DFT results

r2SCAN+D3(BJ) predicts that tantalum(IV) sulfide (TaS₂) (R-3m, #166) (under uniaxial strain of +1% in the [0001] direction) has an average volume per atom of 20 Å³ per atom. In experiments on unstrained TaS2 (Fmm2), the volume is 35.06 Å³/atom (diffraction).

DFT (r2SCAN) predicts that SnO2 (P21) has a calculated lowest direct bandgap of 2.745 eV. When SnO2 (rutile, P42/mnm) is measured, the band gap is 3.54 eV (298 K, direct).

DFT (PBEsol) predicts that IrCo₂ (P-3m1, #164) (+2.4% biaxial strain parallel to (0001), zero out-of-plane strain) has an average DOS within approximately ±0.4 eV of the Fermi level of 1.301 states/eV per atom, a largest local magnetic moment (spin contribution) of 1.695 Bohr magnetons, a ΔE vs. the undeformed cell of 27.59 meV atom⁻¹ and a half-trace of the in-plane stress tensor (compression negative) of 14.81 GPa.

hybrid DFT (HSE06) predicts that Mg3Sn3Se2Te4 (C2/m) (+2% uniaxial strain along [001]) has a calculated lowest direct bandgap of 0.843 eV.

r2SCAN-L predicts that lead sulphide (PbS) (P6₃mc, #186) (biaxially strained by -2% in the (0001) plane) has a calculated E_gap of 0.8 eV. Measurements on unstrained PbS (cubic, Fm-3m) find a band gap of 0.41 eV (298 K).

DFT (PBEsol) predicts that Nb₆AgAu₃ (Amm2, #38) has a bulk elastic modulus of 188 GPa.

DFT-LDA gives TaPtSi (Pnma, #62) (biaxially strained by +1.5% in the (001) plane) an average DOS within approximately ±0.4 eV of the Fermi level of 0.517 states/eV per atom.

PET-OMAD-S+D3(BJ) (machine-learned potential) gives zircon scandium vanadate (biaxially strained by +2% in the (001) plane) a ΔE vs. the undeformed cell of 7.587 meV atom⁻¹ and a half-trace of the in-plane stress tensor (compression negative) of 5.120 GPa.

DFT (PBEsol) gives α-NiMoO4 (C2/m) (remark: doubtful) a hole effective mass (harmonic mean over directions) of 3.462 m_e.

AM05 gives Mg₄Pt₃In (P4/mmm, #123) (remark: doubtful: it includes the strain energy of another functional's geometry) a heat of formation of -0.6 eV/atom.

DFT (r2SCAN) predicts that Sc2AsSb (Imma) has a calculated density of 5.162 g/cc, an average nearest-neighbour interatomic distance of 2.807 Å, a length of lattice vector a of 8.024 Å, a cell length b of 11.38 Å and a unit-cell parameter c of 8.077 Å.

PBEsol+D3(BJ) predicts that C14H4S12 (P21) (-2.4% uniaxial strain along [100]) has a calculated lowest direct bandgap of 1.137 eV.